[B3LYP] calcite-type nickel(II) carbonate: formation energy per atom = -1.50 eV per atom [observed: formation enthalpy = -664 kJ/mol (298 K)]
[r2SCAN] TlTmTe2 (R-3m, rhombohedral): formation energy per atom = -1.23 eV per atom
[r2SCAN] rubidium metatitanate (Cmce, orthorhombic): formation energy per atom = -2.62 eV per atom
[r2SCAN+rVV10] antiperovskite Y3AlC: formation energy per atom = -0.54 eV per atom
[r2SCAN] β-trilithium phosphate (Pmn21, orthorhombic): formation energy per atom = -2.59 eV per atom [observed: formation enthalpy = -2096 kJ/mol (powder, 298.15 K, evaluated thermochemical data)]
[r2SCAN] Ir3Si (I4/mcm, tetragonal): formation energy per atom = -0.40 eV per atom [observed: formation enthalpy = -36.7 kcal/mol (298 K)]
[HSE06] ScAl3C3 (P63/mmc, hexagonal): formation energy per atom = -0.45 eV per atom
[vdW-DF-cx] titanium triselenide (P21/m, monoclinic): formation energy per atom = -0.87 eV per atom
[r2SCAN+rVV10] In3AsS6 (P-1, triclinic): formation energy per atom = -0.59 eV per atom
[r2SCAN] MgAg5 (P-62m, hexagonal): formation energy per atom = -0.08 eV per atom
[r2SCAN+rVV10] Cd2SiS4 (I-4): formation energy per atom = -0.77 eV per atom
[optB86b-vdW] CaCu2S2 (P-3m1, trigonal): formation energy per atom = -1.02 eV per atom
[r2SCAN] TaMo (Cmmm, orthorhombic): formation energy per atom = -0.10 eV per atom
[r2SCANh] Rb2TeS4 (C2/m, monoclinic): formation energy per atom = -0.74 eV per atom
[r2SCAN] Zr4N5 (C2/m, monoclinic): formation energy per atom = -1.84 eV per atom
[r2SCAN] ZnScGaO4 (P4122, tetragonal): formation energy per atom = -2.57 eV per atom
[r2SCAN] RbCu2TaSe4 (Ama2, orthorhombic): formation energy per atom = -0.88 eV per atom
[r2SCAN+rVV10] CuZn5 (P-62m, hexagonal): formation energy per atom = -0.07 eV per atom
[r2SCAN+rVV10] ScInS3 (Cmc21, orthorhombic): formation energy per atom = -1.41 eV per atom
[r2SCAN] Hf2TaMn3 (P-3m1, trigonal): formation energy per atom = 0.00 eV per atom
[r2SCAN] CdZn3S4 (P3m1, trigonal): formation energy per atom = -0.92 eV per atom
[r2SCAN] PrCo12B6 (R-3m, rhombohedral): formation energy per atom = -0.24 eV per atom
[HSEsol] Sr2CdO2I2 (C2/m, monoclinic): formation energy per atom = -2.02 eV per atom
[r2SCAN] Zn3Te2Se (Imm2): formation energy per atom = -0.65 eV per atom